| Crystal | Symmetry | System | Theory | Remark | Lattice thermal conductivity along the c axis at 300 K [W/(m K)] | experiment |
|---|---|---|---|---|---|---|
| Al2B3N5 | R3m | -1.5% biaxial strain in the (0001) plane | PBEsol | doubtful | 48.59 | - |
| AsCuGa2S2 | I-4m2, No. 119 | - | PBEsol | doubtful | 9.556 | - |
| AlS | R-3m | - | r²SCAN+D3(BJ) | doubtful: two programs disagree under rev-vdW-DF2 | 2.848 | - |
| MgCd3S4 | P-4m2 | - | r2SCAN | doubtful: two programs disagree under PBEsol | 7.386 | - |
| InKO2 | P6_3/mmc, No. 194 | - | r2SCAN | doubtful: two programs disagree under PBEsol | 5.761 | - |
| ZnHg2Te3 | I-4m2 | - | PBEsol | doubtful: two programs disagree under PBEsol | 1.181 | - |
| Al2AsBi3Ga2 | P3m1, No. 156 | - | PBEsol | doubtful; metallic, and in good metals electrons carry most of the heat; the lattice part leaves out scattering by electrons, so may be too high | 4.842 | - |
| ordered AlP0.4Sb0.6 | R3m, No. 160 | - | PBEsol | doubtful | 14.24 | - |
| ordered Mg0.2Cd0.8O | I-4, No. 82 | - | r2SCAN | doubtful | 7.080 | - |
| Li2BaSe2 | P-3m1 | - | r2SCAN | doubtful: two programs disagree under PBEsol | 4.606 | - |
| 3R-molybdenum ditelluride | R3m, No. 160 | - | r²SCAN+rVV10 | doubtful: two programs disagree under rVV10 | 2.107 | MoTe2 (P63/mmc): thermal conductivity 2.5 W/(m K) (single crystal, along c, 300 K, TDTR) |
| In2N7Sc2Y3 | R3m, No. 160 | - | r2SCAN | doubtful | 6.221 | - |
| Ge3N8SiSn2 | R3m, No. 160 | - | PBEsol | doubtful: two programs disagree under PBEsol | 15.87 | - |
| Cd2Mg2S3Te | R3m | - | PBEsol | doubtful: two programs disagree under PBEsol | 1.620 | - |
| 1T-zirconium disulfide | P-3m1, No. 164 | - | rVV10 | doubtful | 3.538 | thermal conductivity 2.22 W/(m K) |
| AlGa4InSb6 | P3m1, No. 156 | - | r2SCAN | doubtful | 9.951 | - |
| AlKSi | P6_3/mmc, No. 194 | - | r2SCAN | doubtful: two programs disagree under PBEsol | 2.763 | - |
| ordered Cd0.5Hg0.5Te | P-4m2, No. 115 | m/n superlattice, m = 4, n = 4 | PBEsol | doubtful | 1.438 | - |
| HfN2OZr | I4mm, No. 107 | pressurized to 6 GPa | PBEsol | doubtful: two programs disagree under PBEsol | 5.856 | - |
| CdMg2O3 | P-3m1, No. 164 | +1.6% biaxial strain parallel to (10-10) | r2SCAN | doubtful | 6.504 | - |
| 2H-tungsten disulfide | P6_3/mmc, No. 194 | - | rVV10 | doubtful: two programs disagree under rVV10 | 3.376 | thermal conductivity 1.7 W/(m K) (along c, 295 K) |
| Al2CdGeN4 | I-42m, No. 121 | - | PBEsol | doubtful: two programs disagree under PBEsol | 46.45 | - |
| BaBi2Mg2 | I4/mmm, No. 139 | - | r2SCAN | doubtful | 0.913 | - |
| Ga2AlAs3 | I-4m2 | at 1.5 GPa | r2SCAN | doubtful: two programs disagree under PBEsol | 31.76 | - |